DFT results

formula; symmetry; case; functional; result; measured
GdRu4Sn4Sb2; I-42m; pH: 7; a Pourbaix diagram (r2SCAN, with tabulated energies of ions and oxides); "Pourbaix decomposition energy at pH 7 and 0 V 0.40 eV/atom; mole fraction of constituent elements other than O and H leached or evolved as gas at 0 V, pH 7 9 %; volume ratio of oxygen-containing solid products to the parent phase at pH 7 and 0 V 0.6"; -
chalcopyrite copper aluminum disulfide; I-42d; -; r2SCAN meta-GGA; "density ρ 3.50 g/cm^3; signed distance to the hull of all other phases (positive above) -64 meV/atom; cohesive energy E_c 4.32 eV/atom"; density = 3.47 g/cm³ (chalcopyrite)